Calculated properties

Calculations on tetragonal intermetallic Mo$_5$Sn (#129) with r2SCAN yield an average volume per atom of 17.3 A^3/atom.

With r2SCAN, we obtain for orthorhombic intermetallic SmErRh$_2$Ga$_4$ (#38) (remark: 4f levels left out) a computed E$_{gap}$ of 0.00 eV.

With r²SCAN+rVV10, we obtain for the AuCu3-type YIn$_3$(2 1 1) surface a γ$_{surf}$ of 1.03 J/m².

Calculations on cubic lithium protactinium oxide (LiPaO$_3$) (#221) with r2SCAN yield a shear modulus μ of 56 GPa and an E of 149 GPa.

With our DFT code (r²SCAN), we obtain for Zn-doped CuGaS$_2$ (10^20.4 cm⁻³) grown at 900 °C with an anion share of 1 and a Cu share of 1 a dopant supersaturation of -0.240 eV.

Calculations on orthorhombic TiOCl (#59) with r²SCAN+D4 yield a computed E$_{gap}$ of 0.34 eV. Experimentally, it has a band gap of 1.8 eV (bulk).

With VASP (mBJ), we obtain for 9 µm of 2H-BP, doped to 2e15 cm⁻³ (remark: an upper limit) a log₁₀ J$_{tun}$ at breakdown of -20 A/cm².

With r²SCAN+rVV10, we obtain for the (1 1 0) surface plane of cubic lithium palladium antimonide (Li$_2$PdSb) (#216) a work function of 4.18 eV.

With r2SCAN, we obtain for rhombohedral intermetallic Ra$_3$Pd$_8$ (#160) an average volume per atom of 22.6 A^3/atom.

Calculations on the TiC/(AlN)_10/GaN heterostructure (ε = −2.4%, In position: channel plane 2) with our DFT code (LDA) (remark: planes in order from the GaN) yield a 2DEG density of 6.69 10¹²/cm², a mean height of the potential barrier of 2.52 eV, a lowest buckling distance among the nitride planes of 0.59 Å, a 2DEG depth of 3.53 Å and a subband energy separation of 1.06 eV.

Calculations on 10^20.2 cm⁻³ Al-doped 4H-SiC from growth at 2000 °C and anion share 1 with HSE06 defect energies in mass action yield a base-10 logarithm of the hole concentration per cm³ of 19.21, a log10(compensating charge concentration [cm^-3]) of 17.4 and a dopant supersaturation of 0.103 eV.

With VASP (RPBE), we obtain for ruthenium (0001) with an overlayer of platinum (strain −2%, temperature 250 °C, pressure 10000 Pa) (remark: counted from water less hydrogen) a ΔE(O*) of 2.01 eV.

Calculations on tetragonal intermetallic Ir$_5$Ga$_4$Sn (#123) with r2SCAN yield a net magnetic moment μ of 0.00 μB per atom.

With r²SCAN+rVV10, we obtain for cubic lithium barium fluoride (LiBaF$_3$) (#221) an E$_f$ of -3.85 eV atom⁻¹.

Calculations on the (11-20) ScCsF3 surface (R-3m, #166) with r²SCAN+rVV10 yield a γ$_{surf}$ of 0.39 J/m².

With PBE, we obtain for cubic intermetallic Ba$_4$Bi$_3$ (#220) an average volume per atom of 43.8 A^3/atom. Experiment gives it a volume of 41.94 Å³/atom (diffraction).

With r2SCAN, we obtain for orthorhombic potassium strontium lanthanum fluoride (KSrLaF$_6$) (#44) a net magnetic moment μ of 0.00 μB per atom.

Calculations on cubic thallium tantalum selenide (Tl$_3$TaSe$_4$) (#217) with DD-r²SCANH with spin-orbit coupling yield an excess of the smallest direct bandgap over the fundamental bandgap at the DD-r2SCANH level of 0.11 eV.

With r²SCAN+rVV10, against HSE06's band edges, we obtain for a P-on-S substitution (PS) in orthorhombic indium aluminum sulfide (InAlS$_3$) (#36) (remark: relaxed again to a b axis 8% shorter than its try's) an acceptor ionization energy ΔE$_A$ from the valence band edge of 1.22 eV and a trap depth of the deepest defect level, relative to the nearest band edge of 1.22 eV.

Calculations on tetragonal intermetallic YTa$_5$Ru$_4$ (#123) with r2SCAN yield an average volume per atom of 17.1 A^3/atom.

With VASP (PBEsol), we obtain for Mo Σ5(310) with two C an interfacial energy of the grain boundary of -1.16 J/m², an embrittling potency ΔE$_{emb}$ of -0.183 eV per solute and an e$_{GB}$ of 0.433 Å.

With VASP (PBEsol), we obtain for WSe2, doped with 10^17.1 cm⁻³ Nb, grown at 1100 °C with anion share 0.3 and 10^−3.5 bar of hydrogen, annealed at 425 °C a base-10 logarithm of the hole concentration per cm³ of 17.02, an acceptor level E$_A$ of 0.0789 eV, a solid solubility as log10(atoms/cm³) of 21.23 and a dopant supersaturation of -1.73 eV.

With r²SCAN+U, we obtain for tetragonal chromium vanadium oxide (CrVO$_5$) (#85) an average volume per atom of 12.6 A^3/atom.

Calculations on triclinic CsNa$_3$U$_4$Mo$_2$O$_{20}$ (#2) with HSE06 yield a computed E$_{gap}$ of 3.66 eV.